According to DFT (PBEsol), trigonal ordered ZnS0.5Se0.5 (space group P3m1, no. 156) has a volume of 21 Å³/atom.
At the AM05 level, Sn2RuTaO6 (space group Pmm2) shows a volume of 13 Å³/atom.
At the EAM (force field) level, trigonal titanium aluminide (space group P-3m1, no. 164) (remark: doubtful: it relaxed to a cell whose proportions differ from the given one's by over 8%) shows a volume of 18 Å³/atom.
Measurements on unstrained InN (P63mc) find a volume of 15.39 Å³/atom (diffraction). At the GFN1-xTB (tight binding) level, indium nitride (biaxial ε∥ = -2.25%, (0001) plane) shows a volume of 17 Å³/atom.
Experimentally, CdSe (P63mc) has a volume of 28.05 Å³/atom (diffraction). According to DFT (LDA), wurtzite cadmium selenide (space group P63mc, no. 186) has a volume of 28 Å³/atom.
According to DFT (PBEsol), rhombohedral TaBiBa2O6 (space group R-3, no. 148) (biaxial ε∥ = +1.6%, (10-10) plane) (remark: doubtful: the cells may differ in a second way, such as a distortion that only some of them made, so their differences needn't come from the stated change) has a volume of 16 Å³/atom.
At the DFT (PBE) level, HfZrO4 (space group P-4m2) shows a volume of 11 Å³/atom.
At the MACE-MPA-0 (machine-learned potential) level, hexagonal AgRu (space group P63/mmc, no. 194) shows a volume of 16 Å³/atom.
At the MACE-MPA-0 (machine-learned potential) level, monoclinic Cr3Se4 (space group C2/m) shows a volume of 20 Å³/atom.
At the MACE-MPA-0 (machine-learned potential) level, Ni2MnGa (space group I4/mmm) (+1.5% uniaxial strain along [100]) shows a volume of 12 Å³/atom.
According to PBE+D3(BJ), trigonal Al2InP3 (space group P3m1, no. 156) (pressure: 4 GPa) has a volume of 21 Å³/atom.
At the DFT (PBEsol) level, rhombohedral MoSnNa2O6 (space group R-3, no. 148) shows a volume of 12 Å³/atom.
According to SevenNet-l3i5 (machine-learned potential), orthorhombic Pb2ScKO6 (space group Amm2, no. 38) has a volume of 16 Å³/atom.
When SrO (Fm-3m) is measured, the volume is 17.18 Å³/atom (diffraction). According to MACE-MPA-0 (machine-learned potential), rock-salt SrO (space group Fm-3m) has a volume of 18 Å³/atom.
At the DFT (PBE) level, tetragonal ordered Sn0.5Ge1.5Pb (space group I-4m2, no. 119) shows a volume of 33 Å³/atom.
According to DFT (LDA), hexagonal WZrGe2 (space group P-6m2, no. 187) has a volume of 18 Å³/atom.
According to DFT (LDA), hexagonal aluminium sulfide (space group P61, no. 169) (pressure: 2 GPa) has a volume of 19 Å³/atom.
When unstrained V2O3 (R-3c) is measured, the volume is 9.88 Å³/atom (diffraction). At the PET-OMat-S (machine-learned potential) level, corundum-type vanadium(III) oxide (space group R-3c, no. 167) (-2% axial strain in the [1-100] direction) shows a volume of 11 Å³/atom.
At the MACE-MPA-0 (machine-learned potential) level, orthorhombic OsPAs (space group Pmn21, no. 31) (pressure: 8 GPa) shows a volume of 15 Å³/atom.
According to DFT (PBEsol), tetragonal Ni6PdFe (space group P4/mmm, no. 123) (biaxial ε∥ = +4.5%, (001) plane) has a volume of 11 Å³/atom.
According to r²SCAN+D3(BJ), rhombohedral AuLiCl2 (space group R-3m, no. 166) has a volume of 19 Å³/atom.
According to SevenNet-l3i5 (machine-learned potential), triclinic ordered Na3.5Li0.5B2O5 (space group P1, no. 1) (biaxial ε∥ = -1%, (001) plane) has a volume of 11 Å³/atom.
In the lab, SnO (P4/nmm) shows a volume of 17.46 Å³/atom (diffraction). According to DFT (LDA), alpha-tin monoxide (space group P4/nmm, no. 129) has a volume of 16 Å³/atom.
At the DFT (LDA) level, hexagonal ordered NaMg0.5Cd0.5 (space group P63/mmc, no. 194) shows a volume of 26 Å³/atom.